Calculated properties

* rhombohedral GaAlO$_{3}$ (space group R32), substitutional Zr on the Al site, substituted fraction x = 1/8: DFT-PBEsol calculated widest gap near the Fermi level 3.358 eV, calculated gap between filled and empty levels 0.000 eV [expt.: GaAlO3 (alloy, R-3c): band gap 6.45 eV (film, XPS energy-loss onset)]
* triclinic In$_{3}$GaAl$_{2}$N$_{6}$ (space group P1), substitutional O on the N site (site 2 of 6), substituted fraction x = 1/12: AM05 calculated widest gap near the Fermi level 0.871 eV, calculated gap between filled and empty levels 0.000 eV
* rock-salt PbSe (space group Fm-3m), substitutional Ge on the Pb site, substituted fraction x = 1/16: DFT-r2SCAN calculated widest gap near the Fermi level 0.632 eV, calculated gap between filled and empty levels 0.632 eV [expt.: undoped PbSe (halite, Fm-3m): band gap 0.26 eV (298 K)]
* ferroelectric LiTaO3 (space group R3c), neutral Li vacancy, 40-atom cell: DFT-PBE calculated widest gap near the Fermi level 3.480 eV, calculated gap between filled and empty levels 0.000 eV [expt.: undoped LiTaO3 (R3c): band gap 4.7 eV]
* tetragonal LaAlO$_{3}$ (space group I4/mcm), neutral interstitial O, supercell size: 40 atoms: RPBE calculated widest gap near the Fermi level 3.916 eV, calculated gap between filled and empty levels 3.916 eV [expt.: undoped LaAlO3 (amorphous): band gap 5.6 eV]
* rhombohedral Ca$_{2}$SiCO$_{6}$ (space group R32): PBE0 calculated widest gap near the Fermi level 6.322 eV, calculated gap between filled and empty levels 6.322 eV
* monoclinic GaB$_{2}$AsSb$_{2}$ (space group Cm): DFT-PBEsol calculated widest gap near the Fermi level 0.374 eV, calculated gap between filled and empty levels 0.374 eV
* rhombohedral In$_{3}$Al$_{2}$As$_{5}$ (space group R3m): r²SCANh calculated widest gap near the Fermi level 1.171 eV, calculated gap between filled and empty levels 1.171 eV